Calculated properties

Crystal & Symmetry & Case & Functional & Remark & Result & measured \\
\hline
B1 CsI & - & - & LAK & - & hole effective mass (harmonic mean over directions) 1.247 m_0 & - \\
cubic CsPbBr3 & - & - & GLLB-SC & - & calculated minimum direct band gap 2.959 eV & - \\
LaVN2Br2 & Pmm2 & - & PET-OMat-S (machine-learned potential) & doubtful: it includes the strain energy of another functional's geometry & heat of formation -1.08 eV atom⁻¹ & - \\
CdZnGeO4 & Imma & - & MACE-MPA-0 (machine-learned potential) & - & heat of formation -1.48 eV atom⁻¹ & - \\
GdNi2Si3 & I4/mmm & - & PBE+U & - & mean atomic volume 15.5 A^3/atom & - \\
MnFe2Ni9 & P-3m1 & +0.75% biaxial strain in the (0001) plane & r2SCAN & - & density of states within about 0.4 eV of the Fermi energy 0.548 states/eV per atom; spin polarisation near the Fermi level -45.72 %; largest local spin magnetic moment μ_spin 3.615 μB & - \\
Zr2P2ClBr & - & sheet, -2% biaxial strain in its plane & AM05 & - & E(ε) − E(0) 0.107 meV per atom; mean in-plane 2D stress (positive = tensile) -0.094 N/m & - \\
ZnSiCl6 & P3 & - & PBE & - & energy per atom referenced to the R-3 atomic arrangement -7.773 meV per atom & - \\
cubic vacancy-ordered double perovskite Rb2TeI6 & - & - & PBE0@PBE & - & calculated band gap 2.59 eV & Rb2TeI6 (P4/mnc): optical gap 1.46 eV (300 K, diffuse reflectance) \\
Nb3VC2 & P3m1 & - & PBE & - & lattice constant a 3.092 Å; unit-cell edge length c 9.717 Å; theoretical density 7.301 g/cm3; average nearest-neighbor distance ⟨dNN⟩ 2.149 Å; shortest bond length from Nb to its first coordination sphere 2.184 Å; first-shell Nb bond distance (max.) 2.193 Å & - \\
TaTiO4 & P-421m & - & LDA & - & magnetic moment 0.06 μ_B/atom & - \\
CsLuTi2O6 & Amm2 & at a pressure of 1.5 GPa & AM05 & - & effective mass of electrons 1.66 m_0 & - \\